Computed values

F16Ge2HfMoO2Te3 (No. 5)
functional: r2SCAN
ε_elec from r2SCAN: 3.17

Cd7Hg8O16Pd (No. 2)
functional: HSE06
crystal density: 8.65 g/cm^3
E_compound − E_competing phases: 33 meV/atom

AgRa6S5 (10-3) (No. 11)
functional: r2SCAN+rVV10
specific surface energy: 0.47 J/m^2

AlC2Ta2Zr (No. 194)
functional: r2SCAN
net spin moment: 0.00 μ_B/atom

CaCuGa (No. 62)
functional: PBEsol
bulk modulus B: 64 GPa

GaGe3NbTi (No. 5)
functional: r2SCAN
crystal density: 7.39 g/cm^3
E_compound − E_competing phases: 39 meV/atom
E_coh: 4.64 eV/atom
total density of states (TDOS) at EF: 0.32 per eV per atom

Co2TeO6 (P-31m)
functional: r2SCAN+U+rVV10
modulus of rigidity: 54 GPa
tensile modulus: 133 GPa

OTi3 (No. 180)
functional: r2SCAN
volume: 13.6 Å³/atom
experimental value: OTi3 (P-31c): volume = 13.72 Å³/atom (diffraction)

TaNbMo2B4 (Pm)
functional: PBEsol
volume: 10.6 Å³/atom

Li2Sc2W3TeO16 (P2)
functional: r2SCAN
ε_elec from r2SCAN: 4.40

Na2Ba4Ca3MgB6N12 (C2/m)
functional: r2SCAN
theoretical Eg: 2.85 eV

Al2Fe5Mn (110) (No. 115)
functional: r2SCAN
specific surface energy: 2.05 J/m^2